Calculated properties

[MACE-MPA-0 (machine-learned potential)] orthorhombic Ba3CaO4 (Cmmm): G_Hill = 38.64 GPa, aggregate Young's modulus Y (VRH) = 97.95 GPa, Poisson's ratio (Voigt–Reuss–Hill average) = 0.268, polycrystalline longitudinal elastic wave velocity vl = 4.756 km s⁻¹, vt (polycrystal) = 2.680 km s⁻¹, ΘD (elastic) = 327.5 K
[DSH] C14H24Pb2 (C2/m): calculated energy gap = 7.33 eV
[PET-OMat-S (machine-learned potential)] Mg2Pt9Pd (P4/mmm): mean atomic volume = 15.5 Å3/atom
[MACE-MPA-0 (machine-learned potential)] face-centered cubic ruthenium: mean atomic volume = 14.0 Å3/atom [measured: Ru (P63/mmc): volume = 13.55 Å³/atom (diffraction)]
[r²SCAN] tetragonal Zr2PtIr3Si4 (P-4m2): DOS within ~0.2 eV of EF = 0.312 states/eV per atom, G_Hill = 62.97 GPa, aggregate Young's modulus Y (VRH) = 172.5 GPa, elastic stiffness c11 = 285.5 GPa, elastic stiffness c12 = 165.9 GPa, elastic stiffness c13 = 202.6 GPa
[HSE12] orthorhombic PbRuO3 (Pnma), pressure: 8 GPa: DOS within ~0.4 eV of EF = 0.073 states/eV per atom, near-EF spin polarization = -30.31 %, maximum local spin moment = 1.234 μB
[MACE-MPA-0 (machine-learned potential)] rhombohedral LaLuPBi (R3m): heat of formation = -1.20 eV per atom
[LDA] WMo2ReS8, sheet, +2% uniaxial strain along a shortest lattice vector: DOS within ~0.2 eV of EF = 0.337 states/eV per atom
[r2SCAN+D3(BJ)] triclinic C8H5ClN4 (P-1): heat of formation = 0.01 eV per atom
[HSE12] triclinic FeCo3Pd (P-1), ordered, space group P-1, 62% unlike pairs: DOS within ~0.4 eV of EF = 0.230 states/eV per atom, near-EF spin polarization = -16.91 %, maximum local spin moment = 3.354 μB
[r²SCAN] cubic Ge3Sn (Fm-3m): mean atomic volume = 20.7 Å3/atom
[r²SCAN] tetragonal GeSnSTe (P4/mmm): mean atomic volume = 26.3 Å3/atom
[LDA+U] tetragonal LiZn2GaO4 (I-42m): calculated lowest direct band-gap energy E_dir = 2.226 eV
[LDA] Sc2MnTiO6 (R3): net magnetization = 0.50 Bohr magnetons per atom
[PBEsol] rhombohedral CsFeF6 (R-3m) (remark: doubtful: two programs disagree under PBEsol): effective mass of electrons = 5.07 m0
[HSE06+BSE] Ca2AlTaO6 (Fm-3m), on the lattice of Sr2AlTaO6: binding energy of the lowest zero-momentum exciton = 0.708 eV, 589 nm reflectivity = 13.29 %, refractive index at 589 nm = 2.148
[SOGGA] rhombohedral Ta2Fe3Ni (R-3m), all spins aligned parallel: net magnetization = 0.49 Bohr magnetons per atom
[HSE06] BeZn6S7 (R3m): calculated energy gap = 3.61 eV
[rVV10] monoclinic Ti2PtSe6 (C2/m): DOS within ~0.2 eV of EF = 0.210 states/eV per atom
[HSE06] HgZnO2 (R-3m), -2.4% biaxial strain in the (10-10) plane (remark: doubtful: a label or description may not fit the structure that was computed): calculated lowest direct band-gap energy E_dir = 2.660 eV, directional harmonic mean hole mass ⟨1/mh*⟩⁻¹ = 1.074 m0, E(ε) − E(0) = 12.17 meV atom⁻¹, average in-plane normal stress (+ tensile, − compressive) = -4.936 GPa
[r2SCAN+D3(BJ)] monoclinic SbAs5S3Se6 (Cm), +3% [100] uniaxial strain: directional harmonic mean hole mass ⟨1/mh*⟩⁻¹ = 0.383 m0, E(ε) − E(0) = 0.290 meV atom⁻¹, uniaxial stress (tension positive) = 0.444 GPa
[PET-OMat-S+D3(BJ) (machine-learned potential)] PbCd3S4 (Pm): G_Hill = 7.08 GPa, aggregate Young's modulus Y (VRH) = 19.93 GPa, Poisson's ratio (Voigt–Reuss–Hill average) = 0.407, polycrystalline longitudinal elastic wave velocity vl = 2.946 km s⁻¹, vt (polycrystal) = 1.164 km s⁻¹, ΘD (elastic) = 131.4 K
[HSE06] rhombohedral K2NaYCl6 (R-3), biaxially strained by +3% in the (0001) plane, cell otherwise fixed: calculated lowest direct band-gap energy E_dir = 6.545 eV, median optical transition energy = 11.04 eV, E(ε) − E(0) = 6.097 meV atom⁻¹, average in-plane normal stress (+ tensile, − compressive) = 1.147 GPa
[PBEsol] tetragonal Y2Pt4ZnIn3 (P-4m2): mean atomic volume = 20.2 Å3/atom
[PBE0-1/3] trigonal Ba2PbTe3 (P-3m1), +2% isotropic strain within the (0001) plane: calculated energy gap = 3.15 eV
[r²SCAN] rhombohedral Rb2KAu3Bi2 (R-3m), shear strain of +3% between the [0001] and [11-20] directions: calculated energy gap = 1.18 eV
[WC] monoclinic Ga3Al3P2Sb4 (Cm) (remark: doubtful: the gap is so narrow that the bands may be crossed or inverted): calculated lowest direct band-gap energy E_dir = 0.065 eV
[r²SCAN] TaNb3N4 (C2/c): mean atomic volume = 10.7 Å3/atom
[PBEsol] K2NiF4-type barium orthostannate, +1% [110] uniaxial strain: effective mass of electrons = 0.39 m0
[PET-OMAD-S (machine-learned potential)] hexagonal YGe (P63/mmc), wurtzite-type initial configuration: heat of formation = -0.30 eV per atom
[r²SCAN] monoclinic manganese tellurite (P21/c) (remark: not the ground state): ρ_calc = 4.687 g/cm3, mean nearest-neighbour distance = 1.911 Å, lattice constant a = 7.423 Å, b = 6.049 Å, c lattice constant = 8.007 Å, conventional unit-cell parameter β = 114.7 °
[PBEsol] rhombohedral MnFe3Si4 (R3), +0.8% isotropic strain within the (0001) plane: out-of-plane strain normal to (0001) = -0.441 %